Calculated properties

Within HSE06, BiAgSF2 (Cmcm) is found to have a computed largest gap near E_F of 3.261 eV and a computed electronic gap between occupied and empty levels of 3.261 eV.
K2H2AlOF5 (Cmcm) was studied in DD-PBE0, where its computed largest gap near E_F equals 11.91 eV and its computed electronic gap between occupied and empty levels equals 11.91 eV.
In the lab, undoped Ga2PAs (alloy, F-43m) shows a band gap of 2.0 eV (300 K). Si substituting for Ga in CuAu-ordered Ga2PAs (P-4m2) (under +1% of biaxial strain in the (001) plane, 25% Si) was studied in PBEsol, where its computed largest gap near E_F equals 0.836 eV and its computed electronic gap between occupied and empty levels equals 0.000 eV.
Within DSH, Rb3PoH (R-3m) is found to have a computed largest gap near E_F of 3.807 eV and a computed electronic gap between occupied and empty levels of 3.807 eV.
Within AM05, a neutral tin self-interstitial in ordered Mg2Sn0.5Si0.5O4 (P3m1) (42 atoms/cell) is found to have a computed largest gap near E_F of 2.067 eV and a computed electronic gap between occupied and empty levels of 2.067 eV.
As measured, undoped TeO2 (P43212) has a band gap of 3.69 eV (powder, 295 K, diffuse reflectance). Cu substituting for Te in alpha-TeO2 (P41212) (1 in 16) was studied in MS0, where its computed largest gap near E_F equals 2.147 eV and its computed electronic gap between occupied and empty levels equals 0.000 eV.
Within HSE06+D3(BJ), a neutral missing selenium atom (site 2 of 2) in AgSe2O5 (P-1) (32 atoms/cell) (remark: doubtful: the cells may be in different spin or electronic states, so their differences needn't come from the stated change) is found to have a computed largest gap near E_F of 1.810 eV and a computed electronic gap between occupied and empty levels of 0.967 eV.
Within HSE06, Cl substituting for S in MgCd3STe3 (P3m1) (1 in 4) is found to have a computed largest gap near E_F of 1.394 eV and a computed electronic gap between occupied and empty levels of 0.000 eV.